B2 MgPd
functional: r²SCAN+rVV10
remark: without LO-TO splitting
highest Γ-point phonon frequency: 249 cm^-1

RuMoCN (No. 187), at 2 GPa
functional: DFT-PBEsol
volume per atom: 9.8 Å³/atom

WMoO6 (P4mm), +2% biaxial strain in the (001) plane, other dimensions held
functional: MACE-MPA-0 (machine-learned potential)
strain energy: 15.85 meV atom⁻¹
mean biaxial stress (tension positive): 8.436 GPa

hafnium tungsten silicide HfW2Si6 (No. 12)
functional: DFT-PBEsol
volume per atom: 14.2 Å³/atom

Sn2PbSi5 (Pm)
functional: GFN1-xTB (tight binding)
shear modulus (VRH average): 27.35 GPa
VRH Young's modulus: 72.26 GPa

rosiaite-type CaSb2O6
functional: DFT (LDA)
volume per atom: 13.2 Å³/atom
measured: volume = 13.27 Å³/atom (294 K, diffraction)

niobium carbide Nb2C (No. 164)
functional: DFT-PBE
unit cell dimension a: 3.132 Å
c-axis lattice parameter: 4.980 Å
mass density: 7.766 g/cc
average nearest-neighbor distance: 2.194 Å
shortest bond length from C to its first coordination sphere: 2.194 Å
maximum distance from C to its first-shell neighbors: 2.194 Å
measured: a = 3.122, c = 4.964 Å (Mo2C type), density = 7.85 g/cm³ (Mo2C type, x-ray)

NiFe (P-6m2), -0.8% uniaxial strain along [1-100]
functional: DFT-PBE
volume per atom: 11.3 Å³/atom
measured: unstrained NiFe (P4/mmm): volume = 11.49 Å³/atom (diffraction)

Ba3HfTi2O9 (Cm)
functional: DFT-PBEsol
remark: doubtful
orientationally averaged effective hole mass (harmonic average): 1.123 m_e

ilmenite-type MgGeO3
functional: HSEsol
theoretical smallest valence-to-conduction band gap at the same k-point: 5.469 eV
measured: MgGeO3 (Pbca): optical gap = 5.68 eV (polycrystal, 295 K, diffuse reflectance)

B2NP (P-4m2)
functional: DFT-r2SCAN
orientationally averaged effective hole mass (harmonic average): 0.277 m_e

aluminum indium nitride AlInN2 (No. 156)
functional: DFT-PBE
mass density: 5.319 g/cc
average nearest-neighbor distance: 1.967 Å
unit cell dimension a: 3.336 Å
c-axis lattice parameter: 5.499 Å
average nearest-neighbor distance at the 4-coordinate In site: 2.137 Å

α-quartz SiO2
functional: HSE06+D3(BJ)
theoretical smallest valence-to-conduction band gap at the same k-point: 7.727 eV
measured: SiO2 (P42/mnm): optical gap = 8.75 eV (single crystal, 290 K, optical absorption threshold)

TiOH2 (No. 123)
functional: LDA (VWN)
near-Fermi-level density of states (DOS, window half-width ≈ 0.2 eV): 0.046 states/eV per atom

Ta3Se4S2, nanosheet, on the lattice of Pt3Se4S2
functional: DFT (LDA)
near-Fermi-level density of states (DOS, window half-width ≈ 0.2 eV): 0.546 states/eV per atom

CdI2-type FeBr2 (P-3m1)
functional: LAK
near-Fermi-level density of states (DOS, window half-width ≈ 0.2 eV): 0.797 states/eV per atom
mean Fermi velocity ⟨vF⟩: 1.625 10⁵ m/s
spin polarization near EF: -100 %
maximum local spin moment: 3.602 μ_B
measured: ordered moment = 4.4 μB (hexagonal, for Fe, neutron diffraction)

yttrium manganese cobalt oxide Y2MnCoO6 (No. 187)
functional: optB86b-vdW
remark: not the ground state
near-Fermi-level density of states (DOS, window half-width ≈ 0.2 eV): 0.433 states/eV per atom
spin polarization near EF: -71.56 %
maximum local spin moment: 3.479 μ_B

cubic SrTiO3 (Pm-3m)
functional: DFT-PBE
ν (Hill average): 0.236
polycrystalline longitudinal elastic wave velocity vl: 7.950 km s⁻¹
transverse wave speed cT in a polycrystalline solid: 4.674 km s⁻¹
Debye characteristic temperature from elastic data: 669.1 K
measured: Poisson's ratio = 0.232 (bulk), longitudinal speed of sound = 8.029 km/s (perovskite, 298 K, Hill average of single-crystal elastic constants, ultrasonic pulse), transverse speed of sound = 4.77 km/s (perovskite, isotropic aggregate value), Debye temperature = 490 K

AuGa3 intermetallic (No. 194)
functional: PBE+D3(BJ)
remark: doubtful
near-Fermi-level density of states (DOS, window half-width ≈ 0.2 eV): 0.336 states/eV per atom

indium scandium oxide InScO3 (No. 156), +1.2% biaxial strain in the (11-20) plane
functional: GLLB-SC
CBM effective mass: 0.40 m_e

Mg2Pt intermetallic (No. 180)
functional: DFT-PBE
remark: doubtful: it includes the strain energy of another functional's geometry
formation energy per atom: -0.67 eV per atom
measured: Mg2Pt (I4/mcm): formation enthalpy = -196 kJ/mol (at 298 K, by solution calorimetry)

indium gallium aluminum phosphide In4GaAlP6 (No. 8), -1.5% uniaxial strain along [100]
functional: DFT-PBE
CBM effective mass: 0.08 m_e

MgGeN2 (No. 156), +1% biaxial strain in the (0001) plane
functional: DFT-PBEsol
remark: without LO-TO splitting
highest Γ-point phonon frequency: 806 cm^-1

hexagonal Ge2Sb2Te5 (No. 164), at 4.5 GPa
functional: DFT (LDA)
theoretical VBM–CBM gap: 0.00 eV
measured: Ge2Sb2Te5 (hexagonal, P-3m1) at ambient pressure: optical gap = 0.5 eV